Computed values

Formula  Symmetry  System  measured  Theory  Calculated band gap [eV]
TiCo2Ga3  Cmcm, No. 63  -  -  r2SCAN meta-GGA  0.00
ordered ZrIn0.5Al0.5 (100) surface  I4/mmm, No. 139  8.6 Å slab  -  optPBE-vdW  0.00
Sr2RhZn  R3m  -  -  GGA-PBEsol  0.00
In2Sn7  P-31m  (10-10) surface, 4.9 Å film  -  GGA-PBEsol  0.00
CaSb2O4  C2/m, No. 12  nanosheet, 2-layer stack  -  HISS  4.13
NaLi2Sb  Fm-3m  (110) surface, 21.5 Å film  -  HSE06 hybrid DFT  1.36
SrAg5In (100) surface  I-4m2, No. 119  7.2 Å slab  -  HSE06 hybrid DFT  0.00
Ru2CoNi2Al5  P4mm, No. 99  -  -  HSE06 hybrid DFT  0.00
ZrAu2Al2 (100) surface  P4/nmm, No. 129  8.1 Å slab  -  DFT-LDA  0.00
SnTe2  P-3m1  (10-11) surface, 9.3 Å film  -  HSE06 hybrid DFT  0.00
orthorhombic antiperovskite Ba3GeO (001) surface  -  14.9 Å slab  bulk Ba3GeO (orthorhombic inverse perovskite, Pnma): band gap 0.58 eV (ceramic, 300 K, diffuse reflectance)  HSE06 hybrid DFT  0.39
Zn3Se2Te  F222  -  -  evGW0@r2SCAN  2.47